First-principles data

Bi4AsTe4I [C2/m, No. 12] was studied in PBE+D3(BJ), where its unit-cell parameter a equals 20.06 Å, its lattice parameter b equals 4.334 Å, its c-axis lattice parameter equals 7.619 Å, its ρ equals 7.808 g cm⁻³, its average nearest-neighbor distance ⟨dNN⟩ equals 3.067 Å and its lattice angle β of the conventional cell equals 96.14 degrees.

MgCdZn2S4 [P3m1, No. 156] (+1% biaxial strain in the (0001) plane) was studied in SevenNet-0 (machine-learned potential), where its volume per atom equals 22.6 Å³ per atom.

BaSrTi2O6 [P4/mmm] (+1.2% biaxial strain in the (100) plane) was studied in revPBE, where its volume per atom equals 13.0 Å³ per atom.

Cd2HgS3 [P3m1] was studied in LDA (remark: without LO-TO splitting), where its highest optical phonon frequency at Γ equals 299 cm-1.

CrMnSbO6 [P42nm, No. 102] was studied in PBE+U, where its maximum local spin moment equals 3.060 Bohr magnetons.

MgTe [P63mc, No. 186] was studied in PBEsol, where its lowest q = 0 optical phonon frequency ν_opt (minus sign if imaginary) equals 28.60 cm-1.

Co2Cu [I4/mcm, No. 140] was studied in EAM (force field), where its volume per atom equals 12.1 Å³ per atom.

PtCoNi2Si4 [Pm, No. 6] (-1.6% uniaxial strain along [010]) was studied in PET-OMAD-S (machine-learned potential), where its volume per atom equals 12.5 Å³ per atom.

SrF2 [Pnma] was studied in PET-OMat-S (machine-learned potential), where its volume per atom equals 15.4 Å³ per atom. Measurements on SrF2 (Fm-3m) find a volume of 15.54 Å³/atom (diffraction).

Within PET-OMat-S (machine-learned potential), CrTiCN [R3m, No. 160] (remark: without LO-TO splitting) is found to have a highest optical phonon frequency at Γ of 667 cm-1.

Within PBEsol, TiTa2NbC4 [R3m, No. 160] (+1% biaxial strain in the (0001) plane) is found to have a unit-cell parameter a of 3.153 Å, a c-axis lattice parameter of 30.31 Å, a ρ of 10.51 g cm⁻³, an average nearest-neighbor distance ⟨dNN⟩ of 2.208 Å, a minimum distance from Nb to its nearest neighbors of 2.219 Å and a distance from Nb to its farthest first-shell neighbor of 2.236 Å.

GaSc2N3 [P-3m1, No. 164] was studied in PET-MAD-S 1.6+D3(BJ) (machine-learned potential), where its C44 equals 111.6 GPa, its νH equals 0.257, its longitudinal acoustic velocity (polycrystalline average) equals 8.675 km/s, its transverse elastic wave velocity in the polycrystal equals 4.959 km/s and its Debye temperature from elastic constants equals 748.9 K.